Computed values

At the PET-OMat-S+D3(BJ) (machine-learned potential) level, B1 BaS (+2.4% biaxial strain in the (001) plane, other dimensions held) (remark: without LO-TO splitting) shows an ω_max(Γ) of 152 cm-1. Experimentally, unstrained BaS (Fm-3m) has a highest zone-centre phonon of 150 cm⁻¹ (infrared reflection TO mode).

At the DFT (PBEsol) level, tetragonal Ni2Si2Y (space group I4/mmm) (remark: without LO-TO splitting) shows an ω_max(Γ) of 404 cm-1.

At the DFT (PBEsol) level, hexagonal GaN (remark: without LO-TO splitting) shows an ω_max(Γ) of 678 cm-1. In experiments on it, the highest zone-centre phonon is 692 cm⁻¹ (300 K, inelastic x-ray scattering).

According to PET-OMAD-S (machine-learned potential), SrGaGeH (space group P3m1) (remark: without LO-TO splitting) has an ω_max(Γ) of 1121 cm-1.

At the DFT (PBEsol) level, CdZnSSe (space group P3m1) (remark: without LO-TO splitting) shows an ω_max(Γ) of 278 cm-1.

According to DFT (PBEsol), L21 HfNi2Sn (remark: without LO-TO splitting) has an ω_max(Γ) of 178 cm-1.

At the DFT (PBEsol) level, rock salt BrLi (remark: without LO-TO splitting) shows an ω_max(Γ) of 181 cm-1. As measured, BrLi (Fm-3m) has a highest zone-centre phonon of 170 cm⁻¹ (film, far-infrared transmission).

At the EAM (force field) level, orthorhombic Ag3Pt (space group Pmmm) (remark: without LO-TO splitting) shows an ω_max(Γ) of 190 cm-1.